Computed values

At the PBEsol level, Mo4WZrN6 (P3m1) (+2.4% [1-100] uniaxial strain) shows a calculated bandgap of 0.00 eV.

At the r²SCAN+rVV10 level, ordered Ta1.6Nb0.4B (C2/m) shows a cell volume per atom of 14.4 Å³/atom.

When unstrained VB (Cmcm) is measured, the volume is 9.43 Å³/atom (diffraction). At the LDA level, VB (Fm-3m) (-2.25% [110] uniaxial strain) shows a cell volume per atom of 9.2 Å³/atom.

According to PET-OMAD-S+D3(BJ) (machine-learned potential), BiSbSeTe2 (C2/m) (C2/m site ordering, fraction of unlike pairs = 67%) has a cell volume per atom of 28.9 Å³/atom.

At the MACE-MPA-0 (machine-learned potential) level, InGaAlN3 (P3m1) shows an elastic constant C44 of 66.79 GPa, an isotropic Poisson ratio (VRH) of 0.279, an estimated Vickers hardness (empirical correlation) of 12.18 GPa, an aggregate compressional wave velocity V_P of 6.897 km s⁻¹, a transverse acoustic velocity v_T in polycrystalline form of 3.817 km s⁻¹ and a Debye temperature (elastic) of 543.1 K.

According to PBE, Pb3Se2Te (Immm) (-2.4% [010] uniaxial strain) has a length of lattice vector a of 4.482 Å, a cell length b of 6.206 Å, a lattice constant c of 13.46 Å, a density of 8.045 g cm⁻³, a mean nearest-neighbour (NN) spacing of 3.105 Å and a minimum first-shell distance around Pb of 3.103 Å.

At the PET-OMat-S+D3(BJ) (machine-learned potential) level, GaScYN3 (P3m1) (+1.5% equibiaxial strain in (0001)) shows a cell volume per atom of 11.9 Å³/atom.

At the PBE level, Nb2CN (C2/m) (-3% biaxial strain in the (001) plane) shows a length of lattice vector a of 9.669 Å, a cell length b of 4.302 Å, a lattice constant c of 6.477 Å, a density of 8.268 g cm⁻³, a mean nearest-neighbour (NN) spacing of 2.152 Å and a minimum first-shell distance around N of 2.151 Å.

According to PW91, tetragonal TiPbO3 (P4mm) (+1.6% [001] uniaxial strain, lateral dimensions fixed) has a strain-induced change in total energy of 0.442 meV/atom and a σ_uniaxial (tensile > 0) of 0.732 GPa.

According to r2SCAN, AlAg5Y2 (R-3m) (remark: doubtful: it includes the strain energy of another functional's geometry) has a ΔE_f of -0.28 eV per atom.

At the vdW-DF-cx level, ordered Cd2Bi3I0.5Cl0.5 (C2) (remark: doubtful: the gap is so narrow that the bands may be inverted) shows a m_e* of 0.29 m_e.

According to GFN1-xTB (tight binding), ordered Si0.5Ge0.5 (Pmc2_1) has a cell volume per atom of 23.1 Å³/atom.

According to PBEsol, AlLa6Sb (P4/mmm) has a N(E) within ~0.2 eV of E_F of 1.319 states/eV per atom.

According to MACE-MPA-0 (machine-learned potential), ordered In0.5Ga0.5As0.5Sb0.5 (R3m) has a lowest ω_opt(Γ) (< 0 if imaginary) of 40.22 cm⁻¹.

According to PET-OMat-S (machine-learned potential), HfTaSi (P3_212) has a ΔE_f of -0.30 eV per atom.

According to PBEsol, Co2Rh3Ru (C2/m) (-1.2% equibiaxial strain in (001)) has a maximum distance from Ru to its first-shell neighbors of 2.599 Å and a lattice strain perpendicular to the (001) planes of 0.535 %.

At the PBE+D3(BJ) level, Ca4Bi2O (I4/mmm) shows a cell volume per atom of 26.3 Å³/atom.

At the r2SCAN level, Ti2Ta2Ru5Al (Amm2) (+2% uniaxial strain along [001]) shows a maximum distance from Ru to its first-shell neighbors of 3.136 Å and an average Poisson strain of -0.568 %.

At the PBEsol level, Pb2OsLiO6 (Fm-3m) shows a N(E) within ~0.2 eV of E_F of 0.302 states/eV per atom.

According to PBE, Ni2Pd3Co (Amm2) ((001) plane strained biaxially by +3%, remaining dimensions unchanged) has a magnetic moment of 0.75 μ_B/atom.

Measurements on unstrained TiSrO3 (cubic perovskite, Pm-3m) find a smallest direct gap of 3.77 eV (single crystal, 300 K, spectroscopic ellipsometry). At the LDA level, cubic TiSrO3 (-3% [111] uniaxial strain) shows a calculated smallest direct gap of 1.914 eV.

At the PBEsol level, GeC (P3m1) (-4.5% equibiaxial strain in (0001)) shows an orientationally averaged effective hole mass (harmonic average) of 0.486 m_e, a strain-induced change in total energy of 81.87 meV/atom and an average in-plane stress (tensile positive) of -26.69 GPa.

According to PBEsol, Ga2CuGeN4 (P-6m2) has a N(E) within ~0.2 eV of E_F of 0.144 states/eV per atom.

According to LDA, SnGeO3 (Amm2) has a ΔE_f of -1.58 eV per atom.